First-principles data

At the DFT (PBEsol) level, Ni3Ag3Sn2 (Amm2, orthorhombic) shows a volume per atom of 15 Å³/atom. According to DFT (PBEsol), KBiS2 (Cmmm) (P2/m order with 67% unlike pairs) has a volume per atom of 25 Å³/atom. As measured, KBiS2 (R-3m) has a volume of 27.18 Å³/atom (293 K, diffraction). According to PBE+D3(BJ), zinc(II) oxide (ZnO) (biaxially strained by -1.5% in the (0001) plane) has a volume per atom of 12 Å³/atom. Measurements on unstrained ZnO (P63mc) find a volume of 11.90 Å³/atom (293 K, diffraction). According to PBE+D3(BJ), CaSnO3 (R-3) has a volume per atom of 14 Å³/atom. Measurements on CaSnO3 (R-3) find a volume of 13.29 Å³/atom (diffraction). At the DFT (PBEsol) level, L21 TiCo2Sn (-1% axial strain in the [110] direction) shows a volume per atom of 13 Å³/atom. In the lab, unstrained TiCo2Sn (Fm-3m) shows a volume of 13.91 Å³/atom (diffraction). At the r2SCAN meta-GGA level, fluorite thorium oxide (biaxially strained by +1% in the (001) plane) shows a volume per atom of 15 Å³/atom. When unstrained ThO2 (Fm-3m) is measured, the volume is 14.63 Å³/atom (diffraction). At the DFT (PBEsol) level, CoAg2Cu (P2/m, monoclinic) (biaxially strained by +1.6% in the (010) plane) shows a volume per atom of 14 Å³/atom. At the r2SCAN meta-GGA level, fluorite-type LuH2 (Fm-3m) (+0.75% biaxial strain in the (110) plane) shows a volume per atom of 10 Å³/atom. When unstrained LuH2 (Fm-3m) is measured, the volume is 10.62 Å³/atom (diffraction). At the DFT (PBEsol) level, Co2Ni3Si10 (I4/mmm) (-0.75% biaxial strain in the (001) plane) shows a volume per atom of 13 Å³/atom. According to MACE-MPA-0+D3(BJ) (machine-learned potential), La5YO9 (P3m1, trigonal) (biaxially strained by -1.2% in the (0001) plane) has a volume per atom of 16 Å³/atom. According to PBE+D3(BJ), wurtzite indium(III) antimonide (biaxially strained by +0.5% in the (11-20) plane) has a volume per atom of 35 Å³/atom. When unstrained InSb (F-43m) is measured, the volume is 34.12 Å³/atom (diffraction). According to DFT (PBEsol), Ag3PbP7 (P21/m, monoclinic) has a volume per atom of 20 Å³/atom. According to DFT-LDA, lead metastannate (PbSnO3) (Amm2, orthorhombic) has a volume per atom of 14 Å³/atom. Measurements on PbSnO3 (Fd-3m) find a volume of 15.39 Å³/atom (diffraction). According to PET-OMat-S (machine-learned potential), MnFePdPt (Pmm2, orthorhombic) (remark: not the ground state) has a volume per atom of 14 Å³/atom. According to DFT (PBEsol), NaCuRe2O8 (I-4, tetragonal) has a volume per atom of 15 Å³/atom. At the PET-OMat-S (machine-learned potential) level, SnPbSi2Ge4 (I-4, tetragonal) shows a volume per atom of 26 Å³/atom.